Within SevenNet-0 (machine-learned potential), ZrCoGe (No. 62) is found to have an E_form of -0.7 eV atom⁻¹.
Within BLYP, ReAlSi (No. 129) is found to have an E_form of -0.3 eV atom⁻¹.
Within PBEsol, L12 Pt3Pb is found to have an E_form of -0.1 eV atom⁻¹.
HfZr3Ti3In (No. 156) (periodic 2/2 multilayer) was studied in WC (remark: doubtful: it includes the strain energy of another functional's geometry), where its E_form equals 0.0 eV atom⁻¹.
Li2RuIrNi2Ga2 (P-4m2) (2 + 2 superlattice) was studied in SevenNet-l3i5 (machine-learned potential), where its E_form equals -0.3 eV atom⁻¹.
NbCo2 (No. 227) was studied in PBEsol, where its E_form equals -0.2 eV atom⁻¹. In the lab, it shows a formation enthalpy of -13.7 kcal/mol (298 K).
Within r2SCAN, Au6CuPdIn2 (P3m1) (1 + 1 superlattice) is found to have an E_form of -0.1 eV atom⁻¹.
PdPt2NiSiGe (No. 156) (periodic 3/3 multilayer) was studied in PBEsol, where its E_form equals -0.5 eV atom⁻¹.
Within PBEsol, YAuCd (No. 123) is found to have an E_form of -0.6 eV atom⁻¹.
CoNiFeCu (No. 31) (periodic 2/2 multilayer) was studied in PBEsol, where its E_form equals 0.1 eV atom⁻¹.
Within LDA, Hf6CN (P312) (remark: doubtful: it includes the strain energy of another functional's geometry) is found to have an E_form of -0.8 eV atom⁻¹.
Mg2TaPt3 (No. 123) was studied in TM (remark: doubtful: it includes the strain energy of another functional's geometry), where its E_form equals -0.7 eV atom⁻¹.
L12 Pt3Ag (Pm-3m) was studied in RPA@r2SCAN, where its E_form equals 0.0 eV atom⁻¹.
Within OFR2, W2CoIr (No. 51) (periodic 1/1 multilayer) (remark: doubtful: it includes the strain energy of another functional's geometry) is found to have an E_form of -0.1 eV atom⁻¹.
RuTe2 (Pa-3) was studied in PET-OMat-S (machine-learned potential), where its E_form equals -0.3 eV atom⁻¹. When it is measured, the formation enthalpy is -179 kJ/mol (pyrite type, 298 K).
Within r2SCAN+rVV10, Mo2CoNi (No. 25) is found to have an E_form of 0.1 eV atom⁻¹.
Within PBEsol, LaOH (No. 216) is found to have an E_form of -2.3 eV atom⁻¹.
BaAg2Ge2 (No. 139) was studied in PBEsol, where its E_form equals -0.4 eV atom⁻¹.
FeCoNi3 (No. 160) was studied in SevenNet-l3i5 (machine-learned potential), where its E_form equals 0.0 eV atom⁻¹.
Within PBEsol, Y2Pt2NiPdIn2 (No. 156) (periodic 1/1 multilayer) is found to have an E_form of -0.8 eV atom⁻¹.
tantalum monoarsenide (No. 62) was studied in rSCAN (remark: doubtful: it includes the strain energy of another functional's geometry), where its E_form equals -0.6 eV atom⁻¹.
Within r2SCAN+D3(BJ), ZrTiSe4 (P2/m) is found to have an E_form of -1.4 eV atom⁻¹.
Within HSE06, CaCuSb (No. 216) (remark: doubtful: it includes the strain energy of another functional's geometry) is found to have an E_form of -0.7 eV atom⁻¹.
Pb2Mg2Sn2Te3Se3 (No. 6) (periodic 1/1 multilayer) was studied in r2SCAN (remark: doubtful: it includes the strain energy of another functional's geometry), where its E_form equals -0.6 eV atom⁻¹.
ScInTeSe (No. 6) (periodic 1/1 multilayer) was studied in SG4, where its E_form equals -1.0 eV atom⁻¹.
Within r2SCAN+D3(BJ), InAl2GaAsPSb2 (No. 1) (periodic 1/1 multilayer) (remark: doubtful: it includes the strain energy of another functional's geometry) is found to have an E_form of -0.4 eV atom⁻¹.
Within r2SCAN, NiAs-type aluminum monophosphide (No. 194) is found to have an E_form of -0.4 eV atom⁻¹. In the lab, AlP (F-43m) shows a formation enthalpy of -166.5 kJ/mol (single crystal, 298 K).
Within PBEsol, ScNbCN (No. 164) (periodic 4/4 multilayer) is found to have an E_form of -1.2 eV atom⁻¹.
La2CoNi (No. 164) (periodic 1/1 multilayer) was studied in PBEsol, where its E_form equals -0.2 eV atom⁻¹.
Within PBEsol, TaNbCo6 (No. 123) (periodic 1/1 multilayer) is found to have an E_form of -0.2 eV atom⁻¹.
Within LDA, L12 FePt3 (No. 221) (remark: not the ground state) is found to have an E_form of -0.1 eV atom⁻¹. Experiment gives FePt3 (Pm-3m) a formation enthalpy of -82.6 kJ/mol, or -0.214 eV per atom (give or take 0.024).
Within MACE-MPA-0 (machine-learned potential), BaAu2AlGa (No. 11) (periodic 2/2 multilayer) is found to have an E_form of -0.6 eV atom⁻¹.